First-principles data

| compound | space group | system | functional | remark | highest zone-center phonon [cm⁻¹] | measured |
|---|---|---|---|---|---|---|
| ZrS2 | R-3m, #166 | - | rVV10 | without LO-TO splitting | 332 | ZrS2 (P-3m1): highest zone-centre phonon 335 cm⁻¹ (Raman at room temperature) |
| GeSe2 | I-42d, #122 | under biaxial strain of +3% in the (110) plane, other dimensions fixed | DFT-PBEsol | without LO-TO splitting | 283 | - |
| Be4MgSe4Te | Imm2, #44 | - | DFT-PBEsol | without LO-TO splitting | 565 | - |
| Cd3Zn2Al | Cmmm, #65 | - | PET-OMAD-S (machine-learned potential) | without LO-TO splitting | 202 | - |
| Ba3Au2Zn2As4 | P-3m1, #164 | - | BEEF-vdW | doubtful: differences from other cells or methods may come from unequal k-meshes, smearings or other settings; without LO-TO splitting | 187 | - |
| CuAl2-type Ta2Ni | - | +1.5% (001) biaxial strain | hybrid DFT (HSE06) | without LO-TO splitting | 357 | - |
| Ag3In2Ge | P6/mmm, #191 | - | DFT-PBEsol | without LO-TO splitting | 207 | - |
| AuBiW2O8 | P-1 | - | HSEsol | without LO-TO splitting | 948 | - |
| InSiTe2S | C2 | at 1 GPa | HSE06+D3(BJ) | without LO-TO splitting | 554 | - |
| TiZrSnSe6 | R3, #146 | in the unit cell of HfZrSnSe6 | r2SCAN+rVV10 | without LO-TO splitting | 255 | - |
| ScInS3 | P21/m, #11 | ε_[010] = +0.75%, uniaxial | r2SCAN+D3(BJ) | without LO-TO splitting | 385 | - |
| CuAlTe2 | R3m, #160 | +4.5% axial strain along [1-100] at fixed cross-section | DFT-PBEsol | without LO-TO splitting | 344 | - |
| AgCuGa2Te3S | Cm, #8 | +3% (001) biaxial strain | DFT (r2SCAN) | without LO-TO splitting | 288 | - |
| MgZn4Te5 | R-3m, #166 | - | SevenNet-0 (machine-learned potential) | without LO-TO splitting | 215 | - |
| CuInTe2 | I-42d | -2% uniaxial strain along [100] | DFT (r2SCAN) | without LO-TO splitting | 173 | - |
| 4H-Ag | P63/mmc | -1% biaxial strain in the (0001) plane | DFT-PBEsol | without LO-TO splitting | 179 | - |